Q: What does r²SCAN give for LaNiRuIn2 intermetallic [P4/nmm, tetragonal]?
A: The D_calc is 8.198 g/cm3, the mean nearest-neighbor separation is 2.680 Å, the lattice parameter a is 4.723 Å, the lattice parameter c is 9.592 Å and the average distance from the In site to its first coordination shell is 2.617 Å.

Q: What does r²SCAN give for AgLaSbF [P4/nmm, tetragonal]?
A: The D_calc is 7.516 g/cm3, the mean nearest-neighbor separation is 2.741 Å, the lattice parameter a is 4.297 Å, the lattice parameter c is 9.275 Å and the average Sb-site bond length (4 nearest neighbors) is 2.858 Å.

Q: What does GGA-PBEsol give for LiBi2NbO6 (lithium bismuth niobium oxide) [R3, rhombohedral] (R3 order with 40% unlike pairs) (remark: doubtful: a label or description may not fit the structure that was computed)?
A: The D_calc is 7.273 g/cm3, the mean nearest-neighbor separation is 2.073 Å, the lattice parameter a is 5.770 Å and the lattice parameter c is 29.16 Å.

In the lab, ZnZr (Pm-3m) shows a = 3.336 Å (diffraction).
Task: estimate the r²SCAN result for ZnZr [Pm-3m].
Answer: D_calc 7.077 g/cm3, mean nearest-neighbor separation 2.879 Å, lattice parameter a 3.325 Å and average Zn-site bond length (8 nearest neighbors) 2.879 Å

Task: estimate the r²SCAN result for Ti5ZnSn2 intermetallic [I4/mmm, tetragonal].
Answer: D_calc 6.348 g/cm3, mean nearest-neighbor separation 2.860 Å, lattice parameter a 4.145 Å, lattice parameter c 16.51 Å and average Sn-site bond length (12 nearest neighbors) 2.987 Å

Q: What does r²SCAN give for Y8AsPS4 [Amm2, orthorhombic]?
A: The D_calc is 4.828 g/cm3, the mean nearest-neighbor separation is 2.702 Å, the lattice parameter a is 13.15 Å, the lattice parameter b is 3.890 Å, the lattice parameter c is 12.72 Å and the average distance from the Y site to its first coordination shell is 2.814 Å.

Q: What does r²SCAN give for Ba2SnBi2 intermetallic [Ibam, orthorhombic]?
A: The D_calc is 6.335 g/cm3, the mean nearest-neighbor separation is 3.323 Å, the lattice parameter a is 7.576 Å, the lattice parameter b is 14.87 Å, the lattice parameter c is 7.551 Å and the average Sn-site bond length (4 nearest neighbors) is 3.159 Å.

Q: What does GGA-PBEsol give for Li2CdSiTe4 [I-42m]?
A: The D_calc is 4.645 g/cm3, the mean nearest-neighbor separation is 2.606 Å, the lattice parameter a is 6.165 Å, the lattice parameter c is 12.51 Å and the average Li-site bond length (4 nearest neighbors) is 2.691 Å.

Q: What does GGA-PBEsol give for MgCoCl3I [P1]?
A: The D_calc is 2.862 g/cm3, the mean nearest-neighbor separation is 2.302 Å, the lattice parameter a is 5.843 Å, the lattice parameter b is 6.123 Å, the lattice parameter c is 6.469 Å and the average Mg-site bond length (4 nearest neighbors) is 2.454 Å.

Q: What does r²SCAN give for YSc2In2N5 (yttrium scandium indium nitride) [C2/c, monoclinic]?
A: The D_calc is 6.297 g/cm3, the mean nearest-neighbor separation is 2.264 Å, the lattice parameter a is 5.673 Å, the lattice parameter b is 16.56 Å, the lattice parameter c is 5.673 Å and the lattice parameter β (conventional cell) is 108.7 degrees.

Q: What does r²SCAN give for Ti5Mo4Ru intermetallic [P4/mmm, tetragonal]?
A: The D_calc is 7.803 g/cm3, the mean nearest-neighbor separation is 2.701 Å, the lattice parameter a is 3.121 Å, the lattice parameter c is 15.82 Å and the average Ru-site bond length (8 nearest neighbors) is 2.679 Å.

Task: estimate the r²SCAN result for Cu2La2CSi2 [C2/m, monoclinic].
Answer: D_calc 6.213 g/cm3, mean nearest-neighbor separation 2.290 Å, lattice parameter a 10.79 Å, lattice parameter b 4.088 Å, lattice parameter c 7.357 Å and lattice parameter β (conventional cell) 128.8 degrees

Q: What does r²SCAN give for RhPd intermetallic [I41/amd, tetragonal]?
A: The D_calc is 12.12 g/cm3, the mean nearest-neighbor separation is 2.726 Å, the lattice parameter a is 3.855 Å, the lattice parameter c is 7.718 Å and the average Pd-site bond length (12 nearest neighbors) is 2.727 Å.

Task: estimate the r²SCAN result for Hf5AlC2 (hafnium aluminum carbide) [P-6m2, hexagonal].
Answer: D_calc 11.44 g/cm3, mean nearest-neighbor separation 2.468 Å, lattice parameter a 3.248 Å, lattice parameter c 14.99 Å and average distance from the Hf site to its first coordination shell 2.745 Å

In the lab, V2C (P-3m1) shows a density of 5.75 g/cm³ (Mo2C type, x-ray) and a = 2.9, c = 4.587 Å (Mo2C type).
Q: What does r²SCAN give for V2C (divanadium carbide) [P-3m1, trigonal]?
A: The D_calc is 5.848 g/cm3, the mean nearest-neighbor separation is 2.021 Å, the lattice parameter a is 2.880 Å, the lattice parameter c is 4.502 Å and the average V-site bond length (3 nearest neighbors) is 2.021 Å.

Q: What does r²SCAN give for AlSc4N5 [I4/m]?
A: The D_calc is 4.220 g/cm3, the mean nearest-neighbor separation is 2.162 Å, the lattice parameter a is 6.988 Å, the lattice parameter c is 4.461 Å and the average Al-site bond length (6 nearest neighbors) is 2.163 Å.

Task: estimate the r²SCAN result for In2PdNiZr2Mg2 [P-4m2, tetragonal].
Answer: D_calc 6.917 g/cm3, mean nearest-neighbor separation 2.884 Å, lattice parameter a 4.737 Å, lattice parameter c 6.696 Å and average Ni-site bond length (8 nearest neighbors) 2.882 Å

Q: What does GGA-PBEsol give for CrRb2Cl2Br2 [I4/mmm, tetragonal]?
A: The D_calc is 3.679 g/cm3, the mean nearest-neighbor separation is 2.763 Å, the lattice parameter a is 4.967 Å, the lattice parameter c is 16.60 Å and the average Cr-site bond length (6 nearest neighbors) is 2.518 Å.

In experiments on unstrained CdSe (hexagonal, P63mc), the density is 5.655 g/cm³ (single crystal, 298 K).
Q: What does r²SCAN give for rock-salt cadmium selenide (-1.5% uniaxial strain along [001])?
A: The D_calc is 6.942 g/cm3, the mean nearest-neighbor separation is 2.803 Å, the shortest Cd nearest-neighbour distance is 2.803 Å, the maximum first-shell bond length around cadmium is 2.858 Å and the mean ε_trans is 0.428 %.

Q: What does r2SCAN+D3(BJ) give for VTeS [P2/m, monoclinic] (spins alternating (001) planes)?
A: The D_calc is 5.438 g/cm3 and the mean nearest-neighbor separation is 2.469 Å.

Q: What does rev-vdW-DF2 give for In2AlGa3Se6 (indium aluminum gallium selenide) [P-1, triclinic] (P-1 order with 20% unlike pairs)?
A: The D_calc is 4.910 g/cm3, the mean nearest-neighbor separation is 2.511 Å, the lattice parameter a is 7.739 Å, the lattice parameter b is 8.590 Å and the lattice parameter c is 10.78 Å.

Task: estimate the HSE06 result for Cs2PbBr4 (cesium lead bromide) [C2/m, monoclinic].
Answer: D_calc 4.528 g/cm3, mean nearest-neighbor separation 3.228 Å, lattice parameter a 14.43 Å, lattice parameter b 4.649 Å, lattice parameter c 9.600 Å and lattice parameter β (conventional cell) 115.4 degrees

Task: estimate the r²SCAN result for Ti3ZrRu4 [C2/m].
Answer: D_calc 8.750 g/cm3, mean nearest-neighbor separation 2.653 Å, lattice parameter a 8.829 Å, lattice parameter b 6.238 Å, lattice parameter c 9.849 Å and lattice parameter β (conventional cell) 116.6 degrees

Q: What does r²SCAN give for Tl3MnCl5 (thallium manganese chloride) [I4/mcm, tetragonal]?
A: The D_calc is 5.413 g/cm3, the mean nearest-neighbor separation is 2.732 Å, the lattice parameter a is 8.331 Å, the lattice parameter c is 14.94 Å and the average distance from the Tl site to its first coordination shell is 3.394 Å.